Task: estimate the DFT (r2SCAN) result for Cu4S3Se3Zr2 (space group Cm, No. 8) ((001)-plane biaxial strain: -4.5%).
Answer: lowest zone-centre optic mode frequency (negative when imaginary) 31.86 cm-1

Task: estimate the DFT (r2SCAN) result for Al2CS (space group P-4m2, No. 115) (remark: without LO-TO splitting).
Answer: maximum zone-center phonon frequency (no LO-TO splitting) 720 cm-1

Task: estimate the PET-OMat-S (machine-learned potential) result for PbS2Sn (space group Pmmn, No. 59).
Answer: atomic volume 26 Å3/atom

Q: What does optB88-vdW give for Rh2Ta (space group Cmmm, No. 65)?
A: The calculated energy gap is 0.0 eV.

Experimentally, Cu3SbS4 (I-42m) has a volume of 19.55 Å³/atom (diffraction).
Task: estimate the hybrid DFT (HSE06) result for Cu3SbS4 (space group P-43m).
Answer: atomic volume 20 Å3/atom

Task: estimate the r2SCAN+rVV10 result for CuF6Ge (space group P-1, No. 2) ((001)-plane biaxial strain: -1.5%).
Answer: net spin moment 0.1 μB/atom

Task: estimate the r2SCAN+D3(BJ) result for InAl4N5 (space group I-4m2) (remark: without LO-TO splitting).
Answer: maximum zone-center phonon frequency (no LO-TO splitting) 836 cm-1

Q: What does r2SCAN+D3(BJ) give for Pt3S2Se4 (space group C2/m, No. 12)?
A: The mass density is 8.724 g/cm³, the average distance from each atom to its closest neighbor is 2.447 angstrom, the a is 6.343 angstrom, the b is 10.99 angstrom, the c-axis length is 5.271 angstrom and the conventional unit-cell parameter β is 90.36 °.